DFT results

DFT (LDA) run on paraelectric lithium niobate (remark: doubtful) finished: CBM effective mass = 0.57 mₑ
DFT-PBEsol run on InAl3O6 [R3] finished: CBM effective mass = 0.36 mₑ
revPBE+D3(BJ) run on ordered Sn₀.₂₅Si₀.₇₅O₂ [C2, no. 5], (001) biaxial strain, ε = -2.4% finished: hole eff. mass (directional harmonic avg.) = 3.279 mₑ
DFT-PBE run on NiPt [Pm-3m], at 1.5 GPa finished: volume per atom = 13.2 A^3/atom
DFT-PBEsol run on cinnabar mercury telluride finished: volume per atom = 29.8 A^3/atom [experiment: HgTe (F-43m): volume 33.70 Å³/atom (diffraction)]
SevenNet-0 (machine-learned potential) run on Ta₉Co₂S₆ [P-62m, no. 189], (0001) biaxial strain, ε = -0.75% finished: elastic strain energy = 0.470 meV/atom, average in-plane normal stress (+ tensile, − compressive) = -0.528 GPa
DFT (LDA) run on GaTe, sheet, +0.8% biaxial strain in its plane finished: hole eff. mass (directional harmonic avg.) = 1.803 mₑ, elastic strain energy = 1.168 meV/atom, average in-plane stress (tensile positive) = 0.648 N/m
DFT-r2SCAN run on Ag₃Zn₃Sn₂ [Pm, no. 6] finished: volume per atom = 18.9 A^3/atom
SevenNet-l3i5 (machine-learned potential) run on GaSbSe₃, ultrathin sheet (remark: without LO-TO splitting) finished: ω_max(Γ) = 225 cm^-1
MS2 run on PtNi₃Al₄ [P4/mmm, no. 123] finished: DOS near EF (about ±0.2 eV) = 0.409 states/eV per atom
SevenNet-l3i5 (machine-learned potential) run on RbAgBr2 [P-3m1] finished: lowest optical-branch frequency at the BZ center (negative for an imaginary mode) = 25.66 cm^-1
PET-MAD-S 1.6 (machine-learned potential) run on Ga₂ScIn₃N₆ [C2, no. 5] finished: ΔHf = -0.34 eV per atom
DFT-PBE run on Cd2HgS3 [I-4m2] finished: lowest optical-branch frequency at the BZ center (negative for an imaginary mode) = 30.56 cm^-1
PET-OMAD-S+D3(BJ) (machine-learned potential) run on Cd3SeTe2 [P3m1], P3m1 order with 17% unlike pairs finished: E − E(P3m1 order, 33% unlike pairs) = -1.345 meV/atom
DFT-PBEsol run on CoAuCu₂Sn₄ [P2/m, no. 10], (001) biaxial strain, ε = -1% finished: distance from Au to its farthest first-shell neighbor = 2.776 Å, (001) out-of-plane strain = 1.117 %
PET-MAD-S 1.6 (machine-learned potential) run on Sc4GaN5 [R-3m] finished: ΔHf = -1.82 eV per atom